Al(OH)2Cl·2H2O (C2/c): theory against experiment

Volume: calculated: r2SCAN+rVV10 10.1 Å³/atom | expt.: 10.30 Å³/atom (296 K, diffraction)